Computed values

According to r2SCAN, L10 FeNi (P4/mmm) (at 8 GPa) has an atomic volume of 10.7 Å3/atom. Experiment gives FeNi (P4/mmm) at ambient pressure a volume of 11.49 Å³/atom (diffraction).
According to HSE06, Ag₂HgSiSe₃Te (Cm) has an atomic volume of 27.3 Å3/atom.
According to vdW-DF-cx, Nb₃Se₄ (P6₃/m) has an atomic volume of 21.7 Å3/atom. When it is measured, the volume is 21.48 Å³/atom (diffraction).
According to vdW-DF-cx, K3RhClF5 (Cm) has an atomic volume of 20.3 Å3/atom.
At the PBEsol level, Sc4AgZn2Al (C2/m) (R-3m order) shows an atomic volume of 18.6 Å3/atom.
At the PET-MAD-S 1.6 (machine-learned potential) level, SnGe₃Pb₁₀ (R3m) shows an atomic volume of 36.8 Å3/atom.
At the r2SCAN+D3(BJ)-ATM level, Cr3Si-type triniobium aluminide shows an atomic volume of 17.2 Å3/atom.
According to r2SCAN, AuInGeSe₂S₂ (C2) (uniaxial [100] strain of +0.8%) has an atomic volume of 24.8 Å3/atom.
According to PET-OMat-S (machine-learned potential), Hf₇P₃ (P6₃mc) has an atomic volume of 18.7 Å3/atom.
At the rev-vdW-DF2 level, TiBr₂Cl (Amm2) (-1% (100) biaxial strain) shows an atomic volume of 26.4 Å3/atom.
At the r2SCAN+rVV10 level, LiAgAl₂Sn₂Se₈ (Imm2) shows an atomic volume of 23.3 Å3/atom.
At the PBEsol level, BaPAs (P2₁/m) shows an atomic volume of 26.4 Å3/atom.
According to PBEsol, NbCoCu4 (F-43m) (+1.5% biaxial strain in the (001) plane) has an atomic volume of 12.3 Å3/atom.
At the MACE-MPA-0 (machine-learned potential) level, In₂AlAsSb₂ (F222) (uniaxial [001] strain of +2%) shows an atomic volume of 25.4 Å3/atom.
At the SevenNet-l3i5 (machine-learned potential) level, Pb2SnHg2Se5 (R3m) shows an atomic volume of 27.3 Å3/atom.
According to vdW-DF2, SrAgIn (P6̄2m) has an atomic volume of 30.7 Å3/atom.